Computed values

alpha-silver gallate / vdW-DF-cx / lowest ω_opt(Γ) (< 0 if imaginary) 72.07 cm⁻¹
MgIn3 intermetallic (space group Cmmm, no. 65) / SevenNet-0 (machine-learned potential) (remark: doubtful: it relaxed to a cell whose proportions differ from the given one's by over 8%; without LO-TO splitting) / maximum zone-center phonon frequency (no LO-TO splitting) 157 cm⁻¹
Cd5S3Se2 (space group R3m, no. 160) / PBEsol / hole eff. mass (directional harmonic avg.) 0.228 m_e
lanthanum aluminium oxide (space group Imma, no. 74) / PBEsol / distance from oxygen to the furthest atom in its first coordination sphere 1.899 Å
lithium sodium oxide (LiNaO) (space group P4/nmm, no. 129), -0.8% equibiaxial strain in (001) / WC / volume per atom 10.2 Å3/atom
defect chalcopyrite cadmium selenogallate, +3% equibiaxial strain in (001) / mBJ / hole eff. mass (directional harmonic avg.) 0.795 m_e
magnesium cadmium zinc oxide (Mg2CdZnO4) (space group Pm, no. 6), +0.8% equibiaxial strain in (001) / MACE-MPA-0 (machine-learned potential) / volume per atom 13.4 Å3/atom
LiFeP (space group P4/nmm), +3% uniaxial strain along [001] / PET-MAD-S 1.6 (machine-learned potential) / volume per atom 13.4 Å3/atom
sodium tin arsenide (Na2SnAs2) (space group Ibam, no. 72) / r2SCAN / calculated lowest direct band-gap energy E_dir 1.265 eV
IrPt2NiAl4 intermetallic (space group Pmm2, no. 25) / PBEsol / enthalpy of formation -0.86 eV/atom
tantalum chromium nitride (TaCrN2) (space group P-3m1, no. 164) / SevenNet-l3i5 (machine-learned potential) / volume per atom 9.7 Å3/atom
Ge3SnO8 (space group C2/m) / HSE06@PBE / calculated lowest direct band-gap energy E_dir 3.138 eV
FePt2Ni5 intermetallic (space group P4/mmm, no. 123) / LDA / density of states within about 0.2 eV of the Fermi energy 1.308 states/eV per atom / DOS spin polarization near EF -54.27 % / maximum spin magnetic moment on a single atom 2.851 Bohr magnetons
magnesium chromium oxide (MgCr3O7) (space group R-3, no. 148) / PBE+U / enthalpy of formation -2.16 eV/atom
SrCaAsI (space group Pmm2, no. 25), +1% equibiaxial strain in (001) / LAK / electron effective mass 0.32 m_e
LaCuSTe (space group P21/c, no. 14), -1.5% equibiaxial strain in (010) / r2SCAN / volume per atom 23.2 Å3/atom [experiment: unstrained LaCuSTe (P21/c): volume 23.46 Å³/atom (153 K, diffraction)]
CuO (space group P42/mmc), at 2 GPa / PBE / volume per atom 11.2 Å3/atom [experiment: CuO (C2/c) at ambient pressure: volume 10.11 Å³/atom (diffraction)]
beta-YPS, uniaxial strain ∥ [001]: -0.8% / PBE / calculated Eg 4.83 eV
KNaSbNbO6 (space group F-43m, no. 216), +3% equibiaxial strain in (110) / PBEsol (remark: doubtful) / hole eff. mass (directional harmonic avg.) 1.493 m_e
tin silicide (Sn7Si5) (space group P3m1, no. 156) / PET-OMat-S (machine-learned potential) / volume per atom 29.3 Å3/atom
mercury aluminum sulfide (HgAl2S4) (space group P-42m, no. 111) / HSEsol / calculated lowest direct band-gap energy E_dir 2.468 eV
HfTiWN3 (space group P3m1) / optB86b-vdW / density of states within about 0.2 eV of the Fermi energy 0.492 states/eV per atom
Ga5PAs4 (space group R3m, no. 160), +1% equibiaxial strain in (0001) / r2SCAN / perpendicular strain ε⊥ along the (0001) normal -0.431 %
PtNi3 intermetallic (space group C2/m, no. 12), non-spin-polarized / r2SCAN (remark: doubtful) / density of states within about 0.4 eV of the Fermi energy 1.909 states/eV per atom
yttrium trichloride, nanosheet / PET-OMAD-S (machine-learned potential) / lowest ω_opt(Γ) (< 0 if imaginary) 49.43 cm⁻¹
K2SbNbO6 (space group Pmm2, no. 25) / PBEsol (remark: doubtful) / hole eff. mass (directional harmonic avg.) 1.177 m_e
SrV3O8 (space group P21/m) / PBE+U / maximum spin magnetic moment on a single atom 1.010 Bohr magnetons
PbSnSe3 (space group R3m) / PET-MAD-S 1.6 (machine-learned potential) (remark: doubtful: it includes the strain energy of another functional's geometry) / enthalpy of formation -0.42 eV/atom
elemental ruthenium (space group Fm-3m, no. 225) / PBE / bulk modulus B 306 GPa [experiment: Ru (P63/mmc): bulk modulus 320.8 GPa (300 K)]
HfWCo2Si2 (space group Pmc21) / SevenNet-0 (machine-learned potential) / enthalpy of formation -0.70 eV/atom
NaTiNBr (space group R3m, no. 160), -1.5% equibiaxial strain in (0001) / PBEsol / magnetization M 0.21 Bohr magnetons per atom
molybdenum (space group Im-3m, no. 229) / revTPSS / bulk modulus B 279 GPa [experiment: bulk modulus 261 GPa (293 K)]